Calculated properties

Task: estimate the DFT-PBE result for Pu2RuPd (P4/mmm, tetragonal).
Answer: largest atom-resolved magnetic moment 5.03 μ_B, Js 1.41 T, absolute DOS spin polarization at EF 90 % and energy change from FM to the most stable non-FM ordering 10 meV per magnetic atom

Task: estimate the DFT-r2SCAN result for Ba2Sb (I4/mmm).
Answer: largest atom-resolved magnetic moment 0.05 μ_B, Js 0.02 T, absolute DOS spin polarization at EF 2 % and energy change from FM to the most stable non-FM ordering 0.0 meV per magnetic atom

Experiment gives Co2TiAl (Fm-3m) an ordered moment of 0.35 μB (for Co) and a net moment of 0.185 μB/atom.
Task: estimate the DFT-PBE result for Heusler Co2TiAl (Fm-3m).
Answer: largest atom-resolved magnetic moment 0.63 μ_B, Js 0.23 T, absolute DOS spin polarization at EF 99 % and energy change from FM to the most stable non-FM ordering 14 meV per magnetic atom

Task: estimate the DFT-r2SCAN result for Li2Ag5F12 (P-1, triclinic).
Answer: largest atom-resolved magnetic moment 0.54 μ_B, Js 0.00 T and energy change from FM to the most stable non-FM ordering -22 meV per magnetic atom

Task: estimate the r2SCAN+rVV10 result for Eu2InAlS5 (Cm, monoclinic) (remark: the magnetic order is undecided).
Answer: largest atom-resolved magnetic moment 6.82 μ_B, Js 0.74 T, absolute DOS spin polarization at EF 81 % and energy change from FM to the most stable non-FM ordering 1 meV per magnetic atom

Q: What does r2SCAN+U give for FeS2O6F2 (P-1, triclinic) (remark: the magnetic order is undecided)?
A: The largest atom-resolved magnetic moment is 3.51 μ_B, the Js is 0.30 T and the energy change from FM to the most stable non-FM ordering is -2 meV per magnetic atom.

Task: estimate the r2SCAN+U result for V5F12 (P312, trigonal).
Answer: largest atom-resolved magnetic moment 2.23 μ_B, Js 0.40 T, absolute DOS spin polarization at EF 100 % and energy change from FM to the most stable non-FM ordering -36 meV per magnetic atom

Q: What does DFT-r2SCAN give for PbRu2O6 (P-31m, trigonal)?
A: The largest atom-resolved magnetic moment is 1.34 μ_B, the Js is 0.00 T and the energy change from FM to the most stable non-FM ordering is -220 meV per magnetic atom.

Q: What does DFT-r2SCAN give for VWFe (I4mm, tetragonal)?
A: The largest atom-resolved magnetic moment is 2.27 μ_B, the Js is 0.35 T, the absolute DOS spin polarization at EF is 51 % and the energy change from FM to the most stable non-FM ordering is 7 meV per magnetic atom.

Q: What does DFT-r2SCAN give for LiTi2V2O6 (C2, monoclinic)?
A: The largest atom-resolved magnetic moment is 1.84 μ_B, the Js is 0.00 T and the energy change from FM to the most stable non-FM ordering is -194 meV per magnetic atom.

Q: What does r2SCAN+U give for LiNiAlO3 (P3112)?
A: The largest atom-resolved magnetic moment is 1.66 μ_B, the Js is 0.00 T and the energy change from FM to the most stable non-FM ordering is -47 meV per magnetic atom.

Task: estimate the r2SCAN+rVV10 result for Ni2O(OH)3 (Cm, monoclinic) (remark: the magnetic order is undecided).
Answer: largest atom-resolved magnetic moment 1.37 μ_B, Js 0.00 T, absolute DOS spin polarization at EF 0.0 % and energy change from FM to the most stable non-FM ordering -1 meV per magnetic atom